{"formula": "ordered Ge₀.₅Si₀.₅O₂", "sg": "#173", "xc": "DFT-PBEsol", "calculated band-gap energy [eV]": 4.35}
{"formula": "AgAlNi₂", "sg": "#156", "case": "biaxially strained by -2.4% in the (101̄0) plane", "xc": "DFT-PBE", "calculated band-gap energy [eV]": 0.00}
{"formula": "Cd₃SnTe₄", "sg": "#221", "xc": "WC", "calculated band-gap energy [eV]": 0.00}
{"formula": "ordered ZnSe₀.₅Te₀.₅", "sg": "#47", "measured": "ZnSe0.5Te0.5 (alloy, F-43m): band gap = 2.3 eV", "xc": "revTPSS", "calculated band-gap energy [eV]": 0.00}
{"formula": "ordered Mg₀.₂₅Cd₀.₅Hg₀.₂₅Se", "sg": "#25", "case": "uniaxial strain ∥ [010]: +3%, transverse dimensions constant", "xc": "HSE06@PBE", "calculated band-gap energy [eV]": 1.12}
{"formula": "Ba2PbSn3O9", "sg": "P4/mmm", "xc": "HSE06@PBE", "calculated band-gap energy [eV]": 2.74}
{"formula": "ordered MgGe₀.₅Si₀.₅O₃", "sg": "#146", "xc": "DFT-HSE06", "calculated band-gap energy [eV]": 6.26}
{"formula": "ordered AlTa₀.₅Nb₀.₅O₄", "sg": "#8", "case": "biaxially strained by +1.5% in the (001) plane", "xc": "HSE06@PBE", "calculated band-gap energy [eV]": 5.57}
{"formula": "SiGe", "sg": "R3m", "case": "+1% biaxial strain in the (0001) plane, other dimensions held", "measured": "Si0.5Ge0.5 (alloy, amorphous): optical gap = 1.43 eV (film, hydrogenated a-Si,Ge:H, about 50 at.% Ge, magnetron sputtered, Tauc plot)", "xc": "PBE0", "remark": "doubtful: the k-points may have missed a band edge, or a crossing of bands", "calculated band-gap energy [eV]": 1.67}
{"formula": "ordered W₀.₅Mo₀.₅S₁.₂₅Se₀.₇₅", "sg": "#156", "case": "biaxially strained by +1.5% in the (0001) plane", "xc": "HSE06@PBE", "remark": "doubtful: the step to a band edge, which was taken from another method's bands, may not hold here", "calculated band-gap energy [eV]": 0.68}
{"formula": "IrNi₂", "sg": "#140", "xc": "revPBE", "calculated band-gap energy [eV]": 0.00}
{"formula": "Ge₃Si₇Sn₄", "sg": "#160", "case": "biaxially strained by +1% in the (101̄0) plane", "xc": "DFT-PBEsol", "calculated band-gap energy [eV]": 0.00}
{"formula": "B1 gallium(III) nitride", "case": "biaxially strained by -3% in the (001) plane", "measured": "unstrained GaN (P63mc): band gap = 3.4 eV (bulk)", "xc": "DFT (LDA)", "calculated band-gap energy [eV]": 0.25}
{"formula": "NbO₅Ta", "sg": "#6", "xc": "GW (G0W0@PBE)", "calculated band-gap energy [eV]": 3.02}
{"formula": "BaPbHf2O6", "sg": "P4/mmm", "case": "+3.6% shear strain between [100] and [001]", "xc": "DFT-r2SCAN", "calculated band-gap energy [eV]": 3.87}
{"formula": "MgO₃Zn₂", "sg": "#36", "case": "-0.8% [010] uniaxial strain", "measured": "MgO3Zn2 (alloy, P63mc): band gap = 3.99 eV (film, optical transmission)", "xc": "HSE06@PBE", "calculated band-gap energy [eV]": 3.10}
{"formula": "ordered InAl₀.₅Ga₀.₅O₃", "sg": "#146", "case": "biaxially strained by -3% in the (0001) plane", "xc": "PW91", "calculated band-gap energy [eV]": 2.21}
{"formula": "Ir4Cd", "sg": "R-3m", "case": "+1.5% biaxial strain in the (0001) plane, other dimensions held", "xc": "vdW-DF", "calculated band-gap energy [eV]": 0.00}
{"formula": "HfO₄W", "sg": "#7", "case": "+2.25% shear deformation between [001] and [010]", "xc": "BLYP", "calculated band-gap energy [eV]": 0.00}
{"formula": "Al₂FeO₆Ru", "sg": "#12", "xc": "DFT-HSE06", "calculated band-gap energy [eV]": 0.00}
{"formula": "Li2HfMoO6", "sg": "C2", "case": "-2.4% biaxial strain in the (010) plane, other dimensions held", "xc": "PBE0@PBE", "calculated band-gap energy [eV]": 5.10}
{"formula": "ordered Ge₀.₂₅Si₀.₇₅O₂", "sg": "#5", "xc": "HSE06@PBE", "calculated band-gap energy [eV]": 6.83}
{"formula": "MoNbSSe₃", "sg": "#156", "case": "biaxially strained by -0.5% in the (0001) plane", "xc": "GFN1-xTB (tight binding)", "remark": "doubtful: it relaxed to a cell whose proportions differ from the given one's by over 8%", "calculated band-gap energy [eV]": 0.00}
{"formula": "rock-salt muriate of potash", "measured": "band gap = 8.5 eV (NaCl type)", "xc": "DFT (LDA)", "calculated band-gap energy [eV]": 5.12}